tetragonal BiOI (space group P4/nmm), on the r2SCAN+rVV10 structure / HSE06 with spin-orbit coupling / calculated smallest direct gap 1.96 eV [lab value: smallest direct gap 1.94 eV (298 K, optical absorption)]
cubic AlSb / MS2 / V/N 30 A^3/atom [lab value: volume 28.86 Å³/atom (diffraction)]
diaspore (AlHO2) / DFT-PBE / elastic stiffness coefficient c33 241 GPa / elastic stiffness coefficient c44 90.3 GPa / elastic stiffness coefficient c66 118 GPa
Heusler Ni2MnSn (space group Fm-3m) / BEEF-vdW / V/N 14 A^3/atom [lab value: volume 13.91 Å³/atom (diffraction)]
LiMgO4V (space group Cmcm) / r2SCAN+D3 / E_form -2.8 eV atom⁻¹
orthorhombic GeSe / r2SCAN0 / length of lattice vector a 11.223 Å / lattice constant b 3.766 Å / unit-cell parameter c 4.654 Å [lab value: a = 10.842, b = 3.839, c = 4.395 Å (295 K, powder XRD, on the paper's own axes)]
pseudobrookite MgO5Ti2 / LAK / elastic stiffness coefficient c33 266 GPa / elastic stiffness coefficient c44 80.1 GPa / elastic stiffness coefficient c66 57.1 GPa
half-Heusler DyNiSb / vdW-DF2 / E_form -0.8 eV atom⁻¹
2H-SnS2 (space group P-3m1) / vdW-DF2 / E_form -0.3 eV atom⁻¹ [lab value: formation enthalpy -153.6 kJ/mol (hexagonal, 298.15 K)]
chalcopyrite MgSiP2 (space group I-42d) / r2SCAN+D3 / V/N 21 A^3/atom [lab value: volume 20.65 Å³/atom (diffraction)]
Au2Hf (space group I4/mmm) / r2SCAN+rVV10 / net magnetic moment μ 0.1 μ_B/atom
O6RbTe2Y (space group Pnma) / rev-vdW-DF2 / length of lattice vector a 13.633 Å / lattice constant b 6.118 Å / unit-cell parameter c 8.467 Å [lab value: a = 13.728, b = 6.041, c = 8.632 Å (298 K, diffraction, on the paper's own axes)]